DFT results

With PET-OMat-S (machine-learned potential), we obtain for GeNiSi (F-43m) a volume per atom of 14.5 A^3/atom.
With LDA, we obtain for ordered Ge0.5Sn0.5S0.5Se0.5 (R3m) (+2% (0001) biaxial strain) a volume per atom of 22.7 A^3/atom.
With PET-MAD-S 1.6 (machine-learned potential), we obtain for Ga2AlP3 (P3m1) a volume per atom of 20.3 A^3/atom.
Calculations on Pb2TiSnO6 (Amm2) with PBEsol yield a volume per atom of 13.1 A^3/atom.
Calculations on La2NiHfO6 (P4/mmm) with PBEsol yield a volume per atom of 12.6 A^3/atom.
With MACE-MPA-0 (machine-learned potential), we obtain for HfAu (Pm-3m) a volume per atom of 19.7 A^3/atom.
With PBEsol, we obtain for PbSiGe2 (Pmm2) (ε_[100] = -0.8%, uniaxial) a volume per atom of 25.9 A^3/atom.
With LAK, we obtain for NiO (Fm-3m) (remark: not the ground state; doubtful) a volume per atom of 9.5 A^3/atom. When it is measured, the volume is 9.08 Å³/atom (diffraction).
With LAK, we obtain for CrTiCN (Cm) (+1.2% uniaxial strain along [010]) a volume per atom of 9.8 A^3/atom.
Calculations on ordered Hg0.5Zn0.5Te (P3m1) with PET-OMat-S (machine-learned potential) yield a volume per atom of 33.1 A^3/atom.
Calculations on NbW3S7Se (P3m1) (ε_[1-100] = +1%, uniaxial) with PBE+D3(BJ) yield a volume per atom of 18.1 A^3/atom.
With PBEsol, we obtain for LuInSi2O7 (C2) a volume per atom of 12.3 A^3/atom.